Compound & Space group & Functional & Volume [Å³ per atom] & experiment \\
\hline
V2O5 & #129 & r2SCAN+U+rVV10 & 12.6 & V2O5 (Pmmn): volume = 12.65 Å³/atom (diffraction) \\
Fe11O16 & #186 & r2SCAN+U & 10.8 & - \\
Zn2Ni2O3(O2) & R-3m & r2SCAN+U & 9.5 & - \\
Cu2MnP2O8 & #1 & r2SCAN+U & 11.1 & - \\
Ca3Al2As4 & Pnnm & r2SCAN+rVV10 & 23.7 & - \\
Co2Fe6VO20P3 & #6 & r2SCAN+U & 11.4 & - \\
Bi4Se5 & #12 & r2SCAN+rVV10 & 29.5 & - \\
LaScHfO5 & C2/m & r²SCAN & 13.8 & - \\
Fe2NbIn & Fm-3m & r2SCAN+rVV10 & 15.1 & - \\
MgTe & #217 & r2SCAN+rVV10 & 41.9 & MgTe (P63mc): volume = 32.42 Å³/atom (diffraction) \\
MnScN2 & P21/c & HSE06 & 10.5 & - \\
Al3Si4Sb3 & #1 & r2SCAN+rVV10 & 25.7 & - \\
Ru2MgTe5 & #29 & r2SCAN+rVV10 & 23.8 & - \\
Sr3O6S & #2 & r²SCAN & 15.5 & - \\
Zr2Ba5P3 & #2 & r²SCAN & 40.6 & - \\
Ru2SiO7 & #20 & r2SCAN+rVV10 & 11.2 & - \\
Ag3V4Ba3 & #12 & r²SCAN & 27.1 & - \\
Al2CuAgS4 & #7 & r²SCAN & 19.8 & - \\
Ca3CTe & #12 & r²SCAN & 31.9 & - \\
BaPt3O4 & Pm-3n & r²SCAN & 13.4 & - \\
Sc3GdO6 & #11 & r²SCAN & 11.7 & - \\
Cr2TiZrGe2 & #129 & r²SCAN & 16.3 & - \\
AgTlS & #62 & r²SCAN & 24.3 & - \\
Bi & #141 & r2SCAN+rVV10 & 32.7 & Bi (R-3m): volume = 35.38 Å³/atom (diffraction) \\